Task: estimate the r2SCAN result for tetragonal NdMn4Al8 [No. 139] (remark: 4f moments left out).
Answer: magnetic moment 0.0 μB/atom

Q: What does r2SCAN give for ZrIr [Cmcm]?
A: The root-mean-square Fermi velocity is 6.14 10⁵ m/s, the plasma frequency along a is 5.79 eV, the plasma frequency along b is 2.41 eV and the plasma frequency along c is 3.87 eV.

Task: estimate the r2SCAN result for the (110) face of triclinic Ag2Mo2O7 [No. 2].
Answer: ionization potential 6.4 eV

Task: estimate the Boltzmann equation in r2SCAN, with Se's mass set to 32.1 result for CdBe3Se4 [R3m] (temperature: 300, mass of: Se, mass: 32.1).
Answer: mean lattice thermal conductivity at 300 K by the Boltzmann equation in r2SCAN, with one element's mass changed 13.34 W/(m K), lattice thermal conductivity in its best direction at 300 K by the Boltzmann equation in r2SCAN, with one element's mass changed 16.45 W/(m K), lattice thermal conductivity in its worst direction at 300 K by the Boltzmann equation in r2SCAN, with one element's mass changed 7.11 W/(m K), ratio of the best direction's lattice thermal conductivity to the worst's at 300 K by the Boltzmann equation in r2SCAN, with one element's mass changed 2.31, mean lattice thermal conductivity with one isotope of each element at 300 K by the Boltzmann equation in r2SCAN, with one element's mass changed 14.23 W/(m K) and mean width of the phonons, as a share of their frequency, at 300 K by the Boltzmann equation in r2SCAN, with one element's mass changed 1.08 %

Task: estimate the r2SCAN result for cubic InAl3P4 [No. 215].
Answer: electronic permittivity by r2SCAN 7.85

Q: What does r2SCAN give for rhombohedral Ba7Ti2Nb4O21 [No. 166]?
A: The volume is 14 Å³/atom.

Task: estimate the r2SCAN+rVV10 result for rhombohedral SnGe3Te4 [No. 160].
Answer: lattice thermal conductivity in its best direction at 300 K by the Boltzmann equation in r2SCAN 2.51 W/(m K)

Q: What does r2SCAN+U give for the (101) face of triclinic Sr4SnN4 [No. 2]?
A: The surface energy is 0.8 J/m2.

Task: estimate the r2SCAN result for the (010) face of orthorhombic Sr2Au5Zn5 [No. 65].
Answer: surface energy 0.9 J/m2

Q: What does r2SCAN give for chalcopyrite CdGeP2 (gap: own, wavelength: 589, thickness: 500)?
A: The calculated height of the onset of absorption above the band gap is 0.20 eV, the calculated Kane energy of the transition across the least direct gap is 4.49 eV, the refractive index at 589 nm is 3.79 and the birefringence at 589 nm is 0.039.
As measured, it has a refractive index of 3.15 (chalcopyrite, at 10600 nm) and a size of the birefringence of 0.0135 (at 2100 nm, optically positive, prism).

Task: estimate the HSE06 result for tetragonal Ga2GeTe [No. 122].
Answer: calculated least direct gap 0.96 eV, density 5.27 g/cm³ and energy above competing phases -18 meV/atom

Task: estimate the r2SCAN+rVV10 result for the (001) surface of Ag2Te2S [C2/m].
Answer: work function 5.1 eV

Q: What does r2SCAN+rVV10 give for orthorhombic LiSr3Tl [No. 63]?
A: The volume is 38 Å³/atom.

Task: estimate the HSEsol result for SrCeO3 [Pnma].
Answer: calculated band gap 4.3 eV

Q: What does r2SCAN give for the (11-3) face of monoclinic BiNiO3 [No. 14]?
A: The work function is 5.6 eV.

Task: estimate the r2SCAN result for the (131) surface of Y3Ge7 [Cmmm].
Answer: surface energy 0.8 J/m2

Task: estimate the r2SCAN result for cubic MnIrCl6 [No. 225].
Answer: shear modulus 19 GPa and Young's modulus 49 GPa

Task: estimate the r2SCAN result for the (010) surface of MgSn2Bi2 [Cmc21].
Answer: work function 3.9 eV

Task: estimate the HSEsol result for Ba3Al2Sb4 [Pnma].
Answer: calculated least direct gap 1.13 eV, calculated band gap with spin-orbit coupling 0.82 eV, density 5.20 g/cm³ and energy above competing phases 2 meV/atom

Q: What does HSE06 give for monoclinic MgMn6O12 [No. 9]?
A: The calculated band gap is 2.8 eV.

Task: estimate the r2SCAN result for orthorhombic Na3CuO2 [No. 72].
Answer: calculated band gap 1.6 eV

Task: estimate the Boltzmann equation in r2SCAN+D4 result for La4Rh2Br3 [R-3m] (temperature: 300) (remark: without scattering by electrons; metallic, and in good metals electrons carry most of the heat; the lattice part leaves out scattering by electrons, so may be too high).
Answer: mean lattice thermal conductivity at 300 K by the Boltzmann equation in r2SCAN 1.65 W/(m K)

Q: What does r2SCAN give for the (101) surface of BaMg10Ag2 [Fmmm]?
A: The work function is 3.4 eV.

Task: estimate the vdW-DF-cx result for Zr2GeAs3 [P-4m2].
Answer: density 7.13 g/cm³, energy above competing phases 1 meV/atom and states at Fermi level 0.33 per eV per atom

Task: estimate the r2SCAN result for Ta2CoSi2 [C2/m].
Answer: shear modulus 128 GPa and Young's modulus 325 GPa

Task: estimate the HSE06 result for orthorhombic Ba3ZrF10 [No. 63].
Answer: calculated band gap 8.3 eV

Q: What does the Boltzmann equation for a metal (r2SCAN, scaled by Ziman's formula, with PBEsol's spin-orbit correction) give for orthorhombic W2AlB2 [No. 65] (spin-orbit: if heavy)?
A: The phonon-limited resistivity at 77 K by Ziman's formula in r2SCAN, with any correction for spin-orbit coupling is 1.45 μΩ cm.

Task: estimate the r2SCAN+rVV10 result for tetragonal TlSe [No. 140].
Answer: shear modulus 15 GPa and Young's modulus 40 GPa

Task: estimate the r2SCAN result for the (110) surface of Fe6BC [Pmc21].
Answer: surface energy 2.3 J/m2

Q: What does r2SCAN+rVV10 give for monoclinic Ga4Se3S [No. 11]?
A: The volume is 24 Å³/atom.

Task: estimate the the Boltzmann equation for a metal (on r2SCAN's electron-phonon coupling, with PBEsol's spin-orbit correction) result for tetragonal LaHfRh [No. 129].
Answer: mean free path of electrons at 300 K in r2SCAN, with any correction for spin-orbit coupling 3.1 nm, phonon-limited resistivity at 300 K 40.25 μΩ cm, resistivity at 300 K of a square wire 8 nm wide in r2SCAN, with any correction for spin-orbit coupling 37.1 μΩ cm, Drude lifetime of the electrons at 300 K in r2SCAN, with any correction for spin-orbit coupling 6.6 fs, ratio of the highest to the lowest resistivity by direction in r2SCAN, with any correction for spin-orbit coupling 1.75 and phonon-limited resistivity at 300 K along the best direction in r2SCAN, with any correction for spin-orbit coupling 28.74 μΩ cm

Task: estimate the r2SCANh result for double perovskite Ba2InNbO6.
Answer: formation energy -2.9 eV/atom